DFT results

Calculations on K2Li2TiSe4 (No. 21) with r2SCAN yield a static dielectric constant κ of 10.7.
Calculations on ScPO4 (P21/c) (on the lattice of ScSbO4) with HSE12 yield a computed band gap of 4.30 eV. Experimentally, unstrained ScPO4 (I41/amd) has an optical gap of 7.0 eV (single crystal, excitonic).
Calculations on CaAg3Ga2 (No. 65) (-1% biaxial strain in the (001) plane) with PBEsol yield a frequency of the lowest Γ-point optical mode (negative values denote imaginary frequencies) of 46.58 cm⁻¹.
Calculations on 4H-SnS2 (+3% biaxial strain in the (0001) plane) with evGW0@r2SCAN yield a computed band gap of 2.07 eV. In experiments on unstrained SnS2 (4-layer polytype, P63mc), the band gap is 2.22 eV (optical absorption).
Calculations on MoS3 (No. 74) with LDA (remark: doubtful: it includes the strain energy of another functional's geometry) yield a ΔHf of -0.49 eV atom⁻¹. In the lab, MoS3 (phase not stated) shows a formation enthalpy of -61.2 kcal/mol, or -0.663 eV/atom (298 K).
With PBEsol, we obtain for ZrTi3S8 (No. 166) a Debye temperature from elastic constants of 366.2 K.
Calculations on TbMn2B2 (No. 139) with r2SCAN (remark: not the ground state; doubtful) yield a mean atomic volume of 12.8 Å³ per atom.
Calculations on BaSrMgP2 (No. 36) with mBEEF yield a me* of 0.41 m₀.
With MACE-MPA-0 (machine-learned potential), we obtain for InAl4PSb4 (No. 160) a shear modulus (VRH average) of 22.99 GPa, a polycrystalline Young's modulus (Hill) of 60.14 GPa, a c11 of 85.47 GPa, a c12 of 35.67 GPa, a c13 of 32.25 GPa and a c33 of 99.63 GPa.
With r2SCAN, we obtain for Y2Ru2Zn (Immm) (+3.6% shear strain between [010] and [100]) a frequency of the lowest Γ-point optical mode (negative values denote imaginary frequencies) of 103.9 cm⁻¹.
Calculations on BeGeAs2 (I-42d) with PBEsol yield a ΔHf of -0.16 eV atom⁻¹.
Calculations on Sr2CuO4 (No. 139) (at 8 GPa) with PBEsol yield a frequency of the lowest Γ-point optical mode (negative values denote imaginary frequencies) of 135.0 cm⁻¹.
Calculations on VPd2Zn (No. 123) with HSE06 (remark: without LO-TO splitting) yield an ω_max(Γ) of 271 cm⁻¹.
Calculations on Ba2TlSbO6 (No. 87) (at 8 GPa) with HSE06 yield a (V − V0)/V0 of -5.067 %.
Calculations on Zn2CdHgS3Se (No. 6) (-2.4% biaxial strain in the (001) plane) with Stillinger-Weber (force field) yield an energy difference ΔE with respect to the unstrained lattice of 9.961 meV/atom and a mean in-plane stress σ∥ (positive = tensile) of -2.904 GPa.
With HSE06, we obtain for Pb5Se4Te (No. 12) (-0.75% uniaxial strain along [001]) a computed direct gap Eg,dir of 0.859 eV, an energy difference ΔE with respect to the unstrained lattice of 0.256 meV/atom and a uniaxial stress σ (positive in tension) of -0.354 GPa.